Computed values

Q: What does PET-OMat-S (machine-learned potential) give for tetragonal platinum niobium germanide (Pt₂NbGe₂) [I4/mmm] (remark: without LO-TO splitting)?
A: The ω_max(Γ) is 307 1/cm.

Q: What does r2SCAN+rVV10 give for tetragonal GeSn₂Zn₃O₆ [P4mm] (pressure: 2 GPa)?
A: The calculated direct band gap is 2.055 eV.

Q: What does SevenNet-0 (machine-learned potential) give for A15 Cr3Rh [Pm-3n]?
A: The cell volume per atom is 12.5 Å3/atom.

Q: What does HSE06 give for cubic intermetallic FeCo₄Pt [F4̄3m]?
A: The total magnetic moment per atom is 1.88 Bohr magnetons per atom.

Q: What does AM05 give for CaNi2AlSi [I-4m2]?
A: The average DOS within approximately ±0.2 eV of the Fermi level is 0.566 states/eV per atom.

Task: estimate the TASK result for Rb2CaZn2S4 [C2/m].
Answer: calculated electronic band gap 4.19 eV

Task: estimate the PET-OMat-S (machine-learned potential) result for orthorhombic HfZr₂Pd₄Ge₂Si₂ [Immm] (remark: without LO-TO splitting).
Answer: ω_max(Γ) 359 1/cm

Q: What does RPA@r2SCAN give for Mg2GeO4 [I4/mmm]?
A: The enthalpy of formation is -2.21 eV atom⁻¹.

Task: estimate the r2SCAN result for monoclinic intermetallic MgCuAgZn₆ [Cm].
Answer: a 8.673 Å, b-axis length 3.920 Å, lattice parameter c 8.170 Å, crystallographic density Dx 7.439 g/cm3, average nearest-neighbor distance 2.653 Å and ∠(a, c) of the conventional cell 109.1 °

Task: estimate the HSE06+BSE result for triclinic C₁₀H₁₆N₂Se₂ [P1̄] (pressure: 1 GPa).
Answer: Eb (lowest direct exciton) 1.081 eV and energy of the first bright exciton 2.755 eV

Q: What does PET-OMat-S (machine-learned potential) give for tetragonal MgGeAs₂ (magnesium germanium arsenide) [P4̄m2]?
A: The cell volume per atom is 25.6 Å3/atom.

Task: estimate the MACE-MPA-0 (machine-learned potential) result for triclinic Zr₂CrWTa₄C₈ [P1̄].
Answer: cell volume per atom 11.2 Å3/atom

Task: estimate the PBEsol result for rhombohedral rubidium bismuth sulfide (RbBiS₂) [R3m].
Answer: calculated direct band gap 1.607 eV

In experiments on unstrained NaFeF3 (Cmcm), the volume is 11.95 Å³/atom (300 K, diffraction).
Q: What does SevenNet-0 (machine-learned potential) give for orthorhombic NaFeF₃ (sodium iron trifluoride) [Cmcm] (-2% [010] uniaxial strain)?
A: The cell volume per atom is 12.3 Å3/atom.

Q: What does PBEsol give for hexagonal scandium ruthenium selenide (Sc₆RuSe₂) [P6̄2m] (pressure: 6 GPa)?
A: The cell volume per atom is 18.1 Å3/atom.

Task: estimate the TASK result for D019 Fe₃Ga.
Answer: total magnetic moment per atom 1.89 Bohr magnetons per atom

Task: estimate the SCC-DFTB (tight binding) result for diamond (carbon).
Answer: total energy with respect to the C2/m structure -293.2 meV atom⁻¹

In the lab, ZnO (wurtzite, P63mc) shows a refractive index of 2 (300 K).
Q: What does HSE06 give for ZnO [P3m1]?
A: The 589 nm reflectivity is 11.86 %, the refractive index at 589 nm is 2.050, the imaginary refractive index (589 nm) is 0.000, the refractive index at 193 nm is 1.887 and the imaginary refractive index (193 nm) is 0.333.

Task: estimate the HSE06 result for tetragonal VGe₂ (vanadium digermanide) [I4/mmm].
Answer: enthalpy of formation -0.13 eV atom⁻¹

Task: estimate the HSE06 result for monoclinic tantalum niobium titanium carbide (TaNb₄TiC₃) [Cm] (remark: doubtful: it includes the strain energy of another functional's geometry).
Answer: enthalpy of formation -0.71 eV atom⁻¹

Q: What does r2SCAN give for Co3Al2 [R-3m] (-0.8% uniaxial strain along [0001])?
A: The calculated electronic band gap is 0.00 eV.

Q: What does PBEsol give for tetragonal Tl₂AsBi [I4̄2d] (biaxial ε∥ = -2.4%, (110) plane)?
A: The average DOS within approximately ±0.2 eV of the Fermi level is 0.166 states/eV per atom, the ΔE vs. the undeformed cell is 7.370 meV atom⁻¹ and the average in-plane normal stress (+ tensile, − compressive) is -1.412 GPa.

Task: estimate the TM result for LuSe5 [Cmcm] (+3% biaxial strain in the (010) plane).
Answer: average DOS within approximately ±0.4 eV of the Fermi level 0.568 states/eV per atom

Task: estimate the r2SCAN+D3(BJ) result for triclinic C₈H₅ClN₄ [P1̄] (pressure: 4.5 GPa).
Answer: average electron effective mass 1.16 m0

Task: estimate the r2SCAN result for monoclinic intermetallic AgCuZn₄ [C2/m] (biaxial ε∥ = -1.5%, (100) plane).
Answer: longest Zn bond length in the first coordination shell 3.012 Å and strain perpendicular to the (100) plane 2.232 %

Task: estimate the PBEsol result for rhombohedral In₂Ga₅As₅Sb₂ [R3m].
Answer: enthalpy of formation -0.20 eV atom⁻¹

Q: What does HSE06+D3(BJ) give for monoclinic mercury nitride (HgN₆) [P2₁/c] ((100) in-plane biaxial strain of +1.5%, no out-of-plane cell relaxation)?
A: The calculated electronic band gap is 3.67 eV.

Q: What does HSE06 give for cubic intermetallic ZrNbMnFe [F4̄3m]?
A: The average DOS within approximately ±0.2 eV of the Fermi level is 0.251 states/eV per atom and the Fermi velocity averaged over the Fermi surface is 5.354 10⁵ m/s.

Task: estimate the RPA@r2SCAN result for gamma-Nb₄N₃.
Answer: enthalpy of formation -1.07 eV atom⁻¹

Q: What does r2SCAN give for rhombohedral intermetallic Au₂InSn₄ [R3̄m]?
A: The crystallographic density Dx is 9.087 g/cm3, the average nearest-neighbor distance is 2.878 Å, the a is 4.666 Å, the lattice parameter c is 28.60 Å and the mean bond length between the In site and its 8 nearest neighbours is 3.074 Å.

Task: estimate the r2SCAN+rVV10 result for triclinic C₁₂H₄I₄O₂S₄ [P1̄] (pressure: 4 GPa).
Answer: longest H bond length in the first coordination shell 1.078 Å and relative change in volume ΔV/V0 -14.44 %

Q: What does SOGGA give for monoclinic I₂Br [C2] (+1% [100] uniaxial strain)?
A: The average electron effective mass is 0.70 m0.